Co₂ZrSi₆ (cobalt zirconium silicide) (P-3m1) was studied in DFT-PBEsol, where its volume equals 14 Å³/atom.
intermetallic Lu₂ScMg₉ (P-3m1) was studied in PET-OMAD-S (machine-learned potential), where its formation energy equals 0.0 eV/atom.
Within DFT (LDA), GaBi (R-3m) is found to have a volume of 25 Å³/atom.
Within PBE+D3(BJ), WS₂ (tungsten(IV) sulfide) (P6₃/mmc) (uniaxial strain ∥ [11-20]: +2%) is found to have an energy relative to the unstrained cell of 4.933 meV/atom and a uniaxial stress, positive in tension of 4.432 GPa.
Within DFT-PBE, Mn2AuZn (P4/mmm) (+2.25% uniaxial strain along [110]) (remark: not the ground state) is found to have a volume of 15 Å³/atom.
wurtzite AlSb (P63mc) (+1.5% shear strain between [11-20] and [0001]) was studied in PET-MAD-S 1.6 (machine-learned potential), where its energy relative to the unstrained cell equals 0.526 meV/atom and its shear stress equals 0.354 GPa.
Cd2V2O7 (C2/m) was studied in hybrid DFT (HSE06), where its calculated smallest direct gap equals 4.180 eV.
Within DFT (r2SCAN), hexagonal hafnium diboride is found to have a volume of 10 Å³/atom. As measured, it has a volume of 9.90 Å³/atom (diffraction).